Formula  Space group  System  Theory  Volume [Å^3/atom]  expt.
CuO  P42/mmc, tetragonal  -  DFT (PBEsol)  10.7  CuO (C2/c): volume = 10.13 Å³/atom (diffraction)
Ti5Co2  C2/c, monoclinic  -  r2SCAN meta-GGA  15.3  -
Sn3SeTe2  C2/c, monoclinic  -  PET-OMAD-S (machine-learned potential)  29.4  -
Ba3Sr2ZnO6  C2, monoclinic  -  rigid-ion Morse (force field)  17.9  -
AuCu3Sn4  P-3m1  -  DFT (PBEsol)  19.3  -
FePt2Ni  P4/mmm, tetragonal  -1% uniaxial strain along [100]  EAM (force field)  12.7  -
stannite Cu2ZnGeSe4  -  +1% uniaxial strain along [110]  PET-OMAD-S (machine-learned potential)  21.5  unstrained Cu2ZnGeSe4 (I-42m): volume = 21.73 Å³/atom (diffraction)
NiRh2Ti3  P-3m1  -  r2SCAN meta-GGA  14.4  -
C5H5N3O  P-1, triclinic  at 2 GPa  vdW-DF3-opt1  8.2  C5H5N3O (P-1) at ambient pressure: volume = 9.62 Å³/atom (122 K, diffraction)
Sr5Ag  P4/mmm  -1% biaxial strain in the (100) plane  DFT (PBEsol)  42.6  -
AgAuZnSiS4  I-4, tetragonal  -1% biaxial strain in the (001) plane  PET-OMAD-S (machine-learned potential)  19.9  -
body-centered cubic Nb  -  +1.6% biaxial strain in the (110) plane  rev-vdW-DF2  18.1  unstrained Nb (Im-3m): volume = 18.56 Å³/atom (diffraction)